| Crystal | Space group | System | expt. | Functional | Remark | Result |
|---|---|---|---|---|---|---|
| Cr1 F5 Tl2 | Cmcm | - | - | PBE+U | - | volume 20.5 Å³/atom |
| O6 Si2 Zr1 | C222 | (001) plane strained biaxially by -1.2% | - | HSE06@PBE | - | calculated band-gap energy 6.78 eV |
| SnGe9 | Imm2 | +0.75% uniaxial strain along [100] | - | CHGNet 0.3.0 (machine-learned potential) | - | ΔE vs. the undeformed cell 0.060 meV atom⁻¹; uniaxial stress (tension positive) 0.097 GPa |
| HfVO4 | P-4m2 | - | - | DFT (PBE) | doubtful: it includes the strain energy of another functional's geometry | formation energy per atom -2.78 eV/atom |
| Fe1 La1 Sn2 | Cmcm | - | - | DFT (PBE) | - | formation energy per atom -0.35 eV/atom |
| CuPt-type InGaP2 | - | lattice fixed to that of InAlP2 | InGaP2 (partially ordered, R3m): electron mass 0.08 m_e (film, from linear shift of interface free-electron to acceptor line in GaAs/InGaP2 heterostructure, magneto-photoluminescence) | DFT (PBEsol) | - | electron effective mass m* 0.08 m_0 |
| TlBiTe2 | R-3m | - | - | PW91 | - | calculated band-gap energy 0.46 eV |
| tetragonal ZrO2 | - | at a pressure of 2.5 GPa | - | DFT (PBEsol) | doubtful | directionally averaged hole effective mass (harmonic mean) 1.622 m_0 |
| ZrRuN2 | R-3m | - | - | HSE06@PBE | - | calculated smallest direct gap 1.893 eV |
| Bi1 Ga4 Sb3 | P-4m2 | - | - | LAK | - | calculated band-gap energy 0.00 eV |
| Mg1 O2 Zn1 | P-4m2 | - | Mg1 O2 Zn1 (alloy, P63mc): band gap 4.5 eV (film) | DFT (PBEsol) | - | calculated smallest direct gap 1.644 eV |
| rock-salt InN | Fm-3m | lattice fixed to that of ZrN | unstrained InN (Fm-3m): bulk modulus 170 GPa | DFT (PBE) | - | bulk modulus B 222 GPa |
| YScSi2O7 | C2 | - | - | DFT-LDA | doubtful | directionally averaged hole effective mass (harmonic mean) 2.395 m_0 |
| Ag1 Br1 Cl3 Li3 | I4mm | uniaxially strained by +2% along [110], zero transverse strain | - | HSE06@PBE | - | calculated smallest direct gap 4.751 eV |
| Be1 N2 Si1 | P-6m2 | - | Be1 N2 Si1 (Pna21): volume 8.36 Å³/atom (diffraction) | PET-OMat-S (machine-learned potential) | - | volume 9.7 Å³/atom |
| Se | Pm-3m | - | Se (P3121): bulk modulus 8.3 GPa (298 K) | PBE+D3(BJ) | - | bulk modulus B 79 GPa |
| rock-salt TaC | Fm-3m | - | - | rev-vdW-DF2 | - | average DOS within approximately ±0.2 eV of the Fermi level 0.319 states/eV per atom; mean magnitude of the group velocity on the Fermi surface 9.461 10⁵ m/s |
| N3 Nb2 Ta1 | P-3m1 | at a pressure of 7.5 GPa | - | r2SCAN meta-GGA | - | volume 10.5 Å³/atom |
| Ag1 Mo1 O3 | Pm-3m | - | - | MACE-MPA-0 (machine-learned potential) | - | bulk modulus B 172 GPa |
| Sc2Fe7P4 | Pmn21 | - | - | DFT (PBE) | - | volume 12.5 Å³/atom |
| Hf1 Mo1 Si2 | Pmm2 | - | - | SevenNet-l3i5 (machine-learned potential) | doubtful: it relaxed to a cell whose proportions differ from the given one's by over 8%; without LO-TO splitting | ω_max(Γ) 368 cm⁻¹ |
| L10 PdFe | - | - | - | PET-OMat-S (machine-learned potential) | - | volume 13.8 Å³/atom |
| Al1 Ga2 Sb3 | Imm2 | at a pressure of 1.5 GPa | - | DFT-LDA | - | calculated smallest direct gap 0.242 eV |
| Ge2 O8 Si1 Sn1 | C2/m | (001) plane strained biaxially by +1% | - | r2SCAN meta-GGA | - | volume 9.7 Å³/atom |